{"formula": "I2 Na1 O4 Sb3", "sg": "Amm2", "xc": "DFT (r2SCAN)", "magnetization M [μ_B/atom]": 0.00}
{"formula": "Fe5 Ni2", "sg": "C2/m", "xc": "DFT (PBEsol)", "remark": "the magnetic order is undecided", "largest atom-resolved magnetic moment [μ_B]": 2.09, "magnetization [T]": 0.00, "abs(P(E_F)) [%]": 0.00}
{"formula": "orthorhombic GeS", "sg": "Pnma", "case": "light: sun, lifetime: 1, gap: HSE06, bands: semilocal", "xc": "a photovoltaic cell's simulation (drift-diffusion, with HSE06's gap and AMSET on r2SCAN's bands)", "PCE under solar illumination [%]": 9.2, "open-circuit voltage under solar illumination [V]": 0.90, "short-circuit current per unit incident power under solar illumination [mA/W]": 129, "FF (solar illumination) [%]": 79}
{"formula": "β-TaRu", "xc": "DFT (r2SCAN)", "ρ_calc [g cm⁻³]": 14.84, "cohesive energy [eV/atom]": 7.46, "DOS at E_F [per eV per atom]": 0.993, "measured": "TaRu (L1_0, P4/mmm): density = 14.83 g/cm³"}
{"formula": "Ti3AlN", "sg": "Pm-3m", "xc": "PBEsol+DMFT at 600 K with a fixed double counting, paramagnetic", "paramagnetic DMFT band gap [eV]": 0.0, "effective mass enhancement from dynamical mean-field theory": 1.24, "γ per formula unit (DMFT) [mJ/(mol K²)]": 11.9, "largest equal-time local moment along one axis in DMFT [μ_B]": 1.61, "largest long-lived local moment along one axis in paramagnetic DMFT [μ_B]": 0.20}
{"formula": "ZnAl2GeN4", "sg": "Pmn21", "xc": "hybrid DFT (HSE06)", "calculated band gap [eV]": 4.40}
{"formula": "Cu2 Sc1", "sg": "I4/mmm", "xc": "DFT (r2SCAN)", "ΔE_f [eV/atom]": -0.24}
{"formula": "Ca2BiGaO6", "sg": "R3", "xc": "hybrid DFT (HSE06)", "calculated band gap [eV]": 2.50}
{"formula": "Ba1 F6 Ni2", "sg": "P-31m", "xc": "HSE06 fit to orders, Monte Carlo", "Curie point from an HSE06 fit to magnetic orderings [K]": 1}
{"formula": "Fe6 Ga6 Hf1(101)", "sg": "Immm", "xc": "DFT (r2SCAN)", "surface energy γ [J m⁻²]": 1.80}
{"formula": "Ir2Pb3", "sg": "R-3c", "xc": "DFT (r2SCAN)", "ΔE_f [eV/atom]": 0.12}
{"formula": "spinel copper cobalt sulfide", "xc": "r2SCAN+rVV10", "magnetization M [μ_B/atom]": 0.00}
{"formula": "La1 Mg3 Ni1", "sg": "P21/m", "xc": "DFT (r2SCAN)", "bulk elastic modulus [GPa]": 46}
{"formula": "Co3 Ni2", "sg": "R-3m", "xc": "DFT (r2SCAN)", "elastic shear modulus [GPa]": 105, "Young's modulus [GPa]": 270}
{"formula": "N3 Ti4 Zn1(10-10)", "sg": "P63/mmc", "xc": "DFT (r2SCAN)", "surface energy γ [J m⁻²]": 1.78}
{"formula": "FeAl", "sg": "P4/mmm", "case": "(102) surface", "xc": "DFT (r2SCAN)", "work function [eV]": 4.39}
{"formula": "Cu1 Gd2 Rb1 Te4(131)", "sg": "Cmcm", "xc": "DFT (r2SCAN)", "surface energy γ [J m⁻²]": 0.40}
{"formula": "Dy1 Zn1", "sg": "Cmcm", "case": "non-spin-polarized", "xc": "DFT (r2SCAN)", "ρ_calc [g cm⁻³]": 8.22, "DOS at E_F [per eV per atom]": 0.866}
{"formula": "Ag1 Al1 S1 Se1", "sg": "Pmm2", "xc": "AFQMC on cohesion (against r2SCAN+rVV10)", "auxiliary-field quantum Monte Carlo correction to the cohesive energy [eV/atom]": -0.11}
{"formula": "C1 Cr2 Ir2", "sg": "R-3m", "xc": "DFT (PBEsol)", "bulk elastic modulus [GPa]": 345}
{"formula": "C2 Nb2 Zr1(131)", "sg": "C2/c", "xc": "DFT (PBEsol)", "surface energy γ [J m⁻²]": 2.22}
{"formula": "O9 Ru2 Sr4", "sg": "P321", "xc": "r2SCAN+DMFT at 600 K", "smaller of the magnetic-ion shares of the valence and conduction band edge states in DMFT, taken as 0 when no gap exists or a wide band sets it [%]": 49}
{"formula": "Li4Ni3Ti3Sb2O16", "sg": "Cm", "xc": "r2SCAN+U", "bulk elastic modulus [GPa]": 147}
{"formula": "Ir2 Ni1 Se4", "sg": "C2/m", "xc": "DFT (r2SCAN)", "bulk elastic modulus [GPa]": 85}
{"formula": "Cl1 Cs3 O1", "sg": "P63/mmc", "xc": "DFT (r2SCAN)", "magnetization M [μ_B/atom]": 0.00}
{"formula": "Fe3O4", "sg": "Cmcm", "xc": "PBEsol+DMFT at 600 K", "DMFT fractional weight of one magnetic ion species in the states at the poorer gap edge [%]": 29}
{"formula": "A-site-ordered perovskite LaCu3Ru4O12", "xc": "DFT (r2SCAN)", "remark": "the magnetic order is undecided", "largest atom-resolved magnetic moment [μ_B]": 0.83, "magnetization [T]": 0.22, "abs(P(E_F)) [%]": 100, "magnetic energy difference ΔE = E_other − E_FM (lowest-energy other order) [meV per magnetic atom]": -22}
{"formula": "barite-type CaSO4", "sg": "Pnma", "xc": "DFT (r2SCAN)", "average volume per atom [Å³ per atom]": 11.8, "measured": "CaSO4 (Cmcm): volume = 12.72 Å³/atom (diffraction)"}
{"formula": "Sc4C3", "sg": "I-43d", "xc": "hybrid DFT (HSE06)", "calculated band gap [eV]": 0.97}
{"formula": "reidite (zirconium orthosilicate)", "case": "(001)-oriented surface", "xc": "DFT (r2SCAN)", "ionization energy [eV]": 7.71}
{"formula": "Ga3 Hf1 Zn3(113)", "sg": "P4/mmm", "xc": "DFT (r2SCAN)", "surface energy γ [J m⁻²]": 0.85}
{"formula": "Al1 Mg3 N1", "sg": "Pm-3m", "xc": "the RPA on the bulk modulus (on r2SCAN's orbitals)", "RPA bulk modulus [GPa]": 76.8}